First-principles data

Zr2NbIr [Ama2, No. 40]
functional: GAM
calculated band gap: 0.00 eV

InGaS2Se [Cmc2_1, No. 36], ε = -2.25% along [010], all other strain components zero
functional: evGW@r2SCAN
calculated band gap: 2.73 eV

Mo2RhCo [Pmmm, No. 47], under uniaxial strain of +3.6% in the [001] direction
functional: SCAN+rVV10
calculated band gap: 0.00 eV

δ′-NbN, under uniaxial strain of -1.5% in the [1-100] direction
functional: HISS
calculated band gap: 0.00 eV
lab value: unstrained NbN (δ, cubic, Fm-3m): band gap = 0 eV (a metal, no gap)

Ti2Nb3 [R-3m, No. 166], at the lattice parameters of Ti2W3
functional: HSE06
calculated band gap: 0.00 eV

Y2CuAgSe4 [Cm]
functional: GW (G0W0 from r2SCAN)
calculated band gap: 2.26 eV

RbC [P-62m, No. 189]
functional: LDA
calculated band gap: 3.48 eV

Cs5CuSb2 [R-3m, No. 166]
functional: GW (G0W0 from PBE)
calculated band gap: 1.56 eV

La2Ni2Zn [Immm, No. 71]
functional: r²SCAN
calculated band gap: 0.00 eV

W4C3 [I4/mmm, No. 139]
functional: r2SCAN+D3(BJ)
calculated band gap: 0.00 eV

hexagonal ZnTe [P6_3mc, No. 186]
functional: HSE06
calculated band gap: 2.26 eV
lab value: ZnTe (P63mc): band gap = 2.3 eV (nanostructure, micro-photoluminescence of single nanowires at room temperature)

Li6YLuAs4 [C2/m, No. 12]
functional: HISS
calculated band gap: 0.92 eV

InAl2PAs2 [I-4m2, No. 119]
functional: HSE06@PBE
calculated band gap: 1.97 eV

HfSn4Se9Te [P3m1, No. 156]
functional: r2SCAN+rVV10
calculated band gap: 0.00 eV

EuIr2Ge2 [I4/mmm, No. 139], at the lattice parameters of CaIr2Ge2
functional: MS-PBEl
calculated band gap: 0.00 eV

CdGa4P4Se [R3m, No. 160], at the lattice parameters of CdAl4P4Se
functional: mBEEF
calculated band gap: 1.69 eV

Ge2N2O [Cmc21], +1% uniaxial strain along [010]
functional: LDA
calculated band gap: 2.94 eV

ZrVW2N2 [Amm2, No. 38], at the lattice parameters of ZrTiW2N2
functional: HSE06
calculated band gap: 0.00 eV

ordered Sr0.25Ca0.75Ge [Cm, No. 8], under uniaxial strain of +1% in the [100] direction
functional: HSE06
calculated band gap: 0.00 eV

ordered HgS0.25Se0.25Te0.5 [I-42m, No. 121]
functional: HSE12+SOC
remark: doubtful: the k-points may have missed a band edge, or a crossing of bands
calculated band gap: 0.18 eV

Ag2AlBS4 [I-4, No. 82], +1.5% (001) biaxial strain
functional: PBEsol0
calculated band gap: 3.79 eV

ordered In0.8Ga0.2As [Imm2, No. 44]
functional: r2SCAN+SOC
remark: doubtful: the gap is so narrow that the bands may be crossed or inverted
calculated band gap: 0.06 eV
lab value: In0.8Ga0.2As (alloy, F-43m): band gap = 0.51 eV (film, 300 K, direct; epitaxial single crystal on (100) GaAs, n = 1e17-1e18 cm-3, electroreflectance)

ordered Sc0.5In0.5N [P-3m1, No. 164]
functional: PBEsol0
calculated band gap: 2.37 eV

ordered In0.2Al0.8Sb [I-4, No. 82]
functional: HLE17
calculated band gap: 1.21 eV